Q: What does HSE give for zinc-blende MnSe (F-43m)?
A: The computed smallest direct gap is 3.26 eV.
When MnSe (F-43m) is measured, the band gap is 3.4 eV (film).

Task: estimate the HSE result for Ti2Ca2BaH14 (I4/mmm).
Answer: computed smallest direct gap 3.30 eV